Simulation summary

When orthorhombic InAu2Ba2 [Immm] is calculated with PBEsol, the bulk modulus is 44 GPa. When tetragonal Zn2HgCdTe4 [I-4] is calculated with PET-OMAD-S (machine-learned potential), the bulk modulus is 44 GPa. When LaRu [P63/mmc] is calculated with PBEsol, the bulk modulus is 94 GPa. We ran PBEsol on MgHfZn [P4/nmm] and found that its bulk modulus is 71 GPa. We ran PBEsol on cubic GaCu2Mg [Fm-3m] and found that its bulk modulus is 104 GPa. We ran HSE06 on tetragonal Pt2Hf [I4/mmm] and found that its bulk modulus is 205 GPa. We ran PBEsol on tetragonal AlPd6Y [P4/mmm] and found that its bulk modulus is 164 GPa. We ran PBEsol on NbO2 [C2/m] and found that its bulk modulus is 161 GPa. Experimentally, NbO2 (tetragonal, I41/a) has a bulk modulus of 235.8 GPa (298 K, adiabatic, Hill average from single-crystal constants, ultrasonic pulse). We ran GFN1-xTB (tight binding) on cubic Rh7W [Fm-3m] and found that its bulk modulus is 215 GPa. When Ag2AlBS4 [I-4] is calculated with MACE-MPA-0 (machine-learned potential), the bulk modulus is 72 GPa. We ran PBEsol on trigonal Zn3Mg3S4Te2 [P3m1] and found that its bulk modulus is 54 GPa. We ran PBEsol on orthorhombic Ag2Au [Immm] and found that its bulk modulus is 137 GPa. We ran HSE12s on tetragonal Au4Pd4Ge [I4/mmm] and found that its bulk modulus is 116 GPa. When tetragonal TcKRb2O4 [I-4] is calculated with PBEsol, the bulk modulus is 31 GPa. When CuInGe [F-43m] is calculated with PBEsol, the bulk modulus is 71 GPa. When tetragonal TaZnN2 [P4/mmm] is calculated with PET-OMat-S (machine-learned potential), the bulk modulus is 273 GPa. We ran PBEsol on CdIn2GeN4 [I-42m] and found that its bulk modulus is 146 GPa. When tetragonal Au5MgAs [P4/mmm] is calculated with vdW-DF-C09, the bulk modulus is 121 GPa. We ran PET-OMat-S (machine-learned potential) on orthorhombic Cu2AuAgCa2Si4 [C222] and found that its bulk modulus is 86 GPa. We ran PBEsol on orthorhombic Ir2TaB4 [Immm] and found that its bulk modulus is 338 GPa. We ran PET-OMAD-S (machine-learned potential) on pilsenite (Bi4Te3) [R-3m] and found that its bulk modulus is 35 GPa. We ran MACE-MPA-0 (machine-learned potential) on LaYSbTe [R3m] and found that its bulk modulus is 55 GPa. When TlBiF4 [R-3m] is calculated with SevenNet-l3i5 (machine-learned potential), the bulk modulus is 45 GPa. We ran SevenNet-0 (machine-learned potential) on monoclinic ZnNaCsO2 [C2/c] and found that its bulk modulus is 50 GPa. We ran PBEsol on rhombohedral RhRbTe2 [R-3m] and found that its bulk modulus is 45 GPa. We ran PBEsol on hexagonal Cu2Pt3La [P6/mmm] and found that its bulk modulus is 174 GPa. When tetragonal GaRh2CaSi [I4mm] is calculated with PET-OMat-S (machine-learned potential), the bulk modulus is 99 GPa. We ran PBEsol on MoNiAl2 [Fm-3m] and found that its bulk modulus is 170 GPa. We ran PBEsol on hexagonal ZnLuIn [P-62m] and found that its bulk modulus is 79 GPa. We ran r2SCAN on anti-NiAs-type niobium nitride (10 GPa) and found that its bulk modulus is 376 GPa. Experiment gives NbN (hexagonal epsilon-NbN, P63/mmc) at ambient pressure a bulk modulus of 373.3 GPa (ceramic, 300 K, ultrasonic interferometry). We ran r2SCAN on tetragonal InY2La [P4/mmm] and found that its bulk modulus is 38 GPa. We ran PET-MAD-S 1.6 (machine-learned potential) on GaAl2PSb2 [Imm2] and found that its bulk modulus is 57 GPa.